MS0 predicts that ZrGe3Si2N8 in No. 166 has an E_form of -0.39 eV per atom.
PET-OMat-S (machine-learned potential) gives HfTa2W3 in No. 164 a mean atomic volume of 17.5 A^3/atom.
r²SCAN predicts that D022 TaPd3 has a mean atomic volume of 15.2 A^3/atom. In experiments on it, the volume is 15.01 Å³/atom (diffraction).
PBEsol gives Sc2InAl2N5 in R-3m an E_form of -1.28 eV per atom.
HISS predicts that Ta3W5 in Im-3m has a calculated band gap of 0.00 eV.
r²SCAN predicts that BaV2PdO8 in No. 147 (-1% biaxial strain parallel to (11-20)) has a lowest ω_opt(Γ) (< 0 if imaginary) of 81.78 1/cm, an orientationally averaged electronic relative permittivity ε_r,∞ of 5.275 and an orientationally averaged refractive index in the long-wavelength limit of 2.297.
PBEsol predicts that Cu7Te in No. 225 has a mean atomic volume of 12.9 A^3/atom.
r²SCAN gives VMo in Imma (remark: without LO-TO splitting) a highest Γ-point phonon frequency of 292 1/cm.
r²SCAN+rVV10 gives RhNi2Zn3 in No. 123 an E_form of -0.32 eV per atom.
HSE06 gives ordered Mg0.5Hg0.5S0.75Se0.25 in No. 160 a calculated band gap of 1.13 eV.
PBEsol gives L12 CrPt3 (remark: without LO-TO splitting) a highest Γ-point phonon frequency of 208 1/cm.
PBEsol predicts that CsK2I3 in No. 164 has a lowest ω_opt(Γ) (< 0 if imaginary) of 37.63 1/cm, an orientationally averaged electronic relative permittivity ε_r,∞ of 2.943, an orientationally averaged refractive index in the long-wavelength limit of 1.716 and a birefringence Δn (n_e − n_o) of 0.009.